Within DFT (PBE), a (010)-oriented Zr<sub>4</sub>CN<sub>3</sub> surface (C2/m, no. 12) (film 4.9 angstroms in thickness) is found to have a work function φ of 2.7 eV.

Within DFT (PBE), InGaPSb (R3m, no. 160) is found to have a unit-cell parameter a of 4.286 Å, a c-axis length of 21.43 Å, a volumetric mass density of 4.928 g/cm^3, a mean nearest-neighbour (NN) spacing of 2.594 Å and a shortest interatomic distance of 2.559 Å.

In<sub>4</sub>GaSb<sub>5</sub> (Imm2, no. 44) was studied in DFT (PBEsol), where its volumetric mass density equals 5.662 g/cm^3, its mean nearest-neighbour (NN) spacing equals 2.754 Å, its unit-cell parameter a equals 4.552 Å, its unit-cell edge length b equals 22.77 Å, its c-axis length equals 6.438 Å and its average distance from Sb to its 4 nearest neighbors equals 2.789 Å.

K<sub>6</sub>Si<sub>2</sub>O<sub>7</sub> (P2<sub>1</sub>/c, no. 14) was studied in SevenNet-l3i5+D3(BJ) (machine-learned potential), where its E<sub>form</sub> equals -2.3 eV/atom.

A neutral native Ge interstitial in BeGeAsP (Pm, no. 6) (32-site supercell) was studied in DFT (PBE), where its maximum change in position of a host atom equals 0.177 Å.

Within PBE+D3(BJ), a neutral Al vacancy in Ga3AlO6 (R3) (40-atom cell, from the pure elements) (remark: doubtful: it includes the strain energy of another functional's geometry) is found to have an E<sub>f</sub> of 12.3 eV.

Within DFT-LDA, Si<sub>3</sub>Ge<sub>5</sub> (Cm, no. 8) is found to have a calculated largest energy gap near the Fermi level of 0.225 eV and a calculated gap between the highest occupied and lowest unoccupied levels of 0.225 eV.

Within DFT (PBEsol), a (110) film of GeNiSi (about 8 Å thick, with V for the outermost Si) is found to have a mean nearest-neighbour (NN) spacing of 2.336 Å, a thickness between the outermost atoms of 6.093 Å and a nearest-neighbour distance from a substitution site to the rest of the slab of 2.427 Å.

Within DFT (PBE), a (111) thin film of diberyllium boride (Be<sub>2</sub>B) (approx. thickness 11 Å, Mn instead of the outermost Be) is found to have a work function φ of 3.8 eV.

Within HSE06@PBE, a (110)-oriented Rb<sub>3</sub>BrI<sub>2</sub> surface (P4/mmm, no. 123) (film 9.1 angstroms in thickness) is found to have an E<sub>vac</sub> − E<sub>VBM</sub> of 5.7 eV.

Experimentally, MgZnO2 (alloy, P63mc) has a band gap of 4.5 eV (film). Within HSE06@PBE, a (11-20)-oriented MgZnO<sub>2</sub> surface (P3m1, no. 156) (film 9.9 angstroms in thickness) is found to have a calculated band gap E<sub>g</sub> of 3.8 eV.

An Ag-for-Y substitution in B2 MgY (substitution level 1/16) was studied in r2SCAN meta-GGA, where its density of states N(E) averaged over approximately E<sub>F</sub> ± 0.4 eV equals 0.943 states/eV per atom.

A B-for-N substitution (next to 6 W) in W<sub>3</sub>MoN<sub>4</sub> (Cm, no. 8) (substitution level 1/12) was studied in DFT (PBEsol) (remark: doubtful: it includes the strain energy of another functional's geometry), where its energy of substitution equals -0.9 eV.

Within MACE-MPA-0 (machine-learned potential), WFeCo<sub>2</sub>P<sub>2</sub> (Pmn2<sub>1</sub>, no. 31) is found to have an arithmetic mean of the Voigt and Reuss shear moduli of 96.02 GPa and a VRH-averaged elastic modulus E of 249.9 GPa.

a (100)-oriented TiPdSi<sub>2</sub> surface (Pmn2<sub>1</sub>, no. 31) (film 5.9 angstroms in thickness) was studied in PW91 (remark: doubtful: it includes the strain energy of another functional's geometry), where its E<sub>surf</sub> equals 1.1 J/m^2.

a (100)-oriented GeSc<sub>2</sub>SeTe<sub>3</sub> surface (Imm2, no. 44) (film 14.5 angstroms in thickness) was studied in r2SCAN meta-GGA, where its calculated direct band gap equals 0.850 eV.

Within DFT (PBEsol), a (010)-oriented GeSiO<sub>4</sub> surface (P2<sub>1</sub>/c, no. 14) (film 8.6 angstroms in thickness) is found to have a CBM depth below vacuum of 5.4 eV.

Within DFT (PBE), a (001)-oriented cubic titanium disulfide surface (film 7.4 angstroms in thickness) is found to have a work function φ of 5.7 eV.

Within r²SCAN+D3(BJ), a (010)-oriented SiSn surface (Amm2, no. 38) (d<sub>slab</sub> = 10.7 Å, hydrogen termination) is found to have a CBM depth below vacuum of 4.0 eV.

K substituting for Sr in SrAl2Si2 (P-3m1) (1 in 6) was studied in DFT (PBE), where its unit-cell parameter a equals 4.189 Å, its c-axis length equals 7.570 Å, its mean dopant-site bond length (CN = 6) equals 3.246 Å and its relative change in volume per atom equals 0.976 %.

A (001) thin film of RhCo (~8 Å thick ({10-11} of the parent hexagonal lattice), outermost Co replaced by Ni) was studied in DFT-LDA, where its net magnetic moment μ equals 0.8 μ_B/atom.

Within optB86b-vdW, neutral F in an interstitial position in Ga<sub>2</sub>SeS (P-6m2, no. 187) (32-site supercell) is found to have a calculated largest energy gap near the Fermi level of 1.107 eV and a calculated gap between the highest occupied and lowest unoccupied levels of 0.000 eV.

A neutral missing Si atom (next to 1 Ge and 3 Si) in SiGe (Cm, no. 8) (in the germanium-rich limit, using a cell of 36 atoms) was studied in rev-vdW-DF2 (remark: doubtful: it includes the strain energy of another functional's geometry), where its E<sub>f</sub> equals 2.5 eV.

Within WC, an atomically thin sheet of bismuth selenide (Bi<sub>2</sub>Se<sub>3</sub>) is found to have a calculated largest energy gap near the Fermi level of 0.913 eV and a calculated gap between the highest occupied and lowest unoccupied levels of 0.913 eV.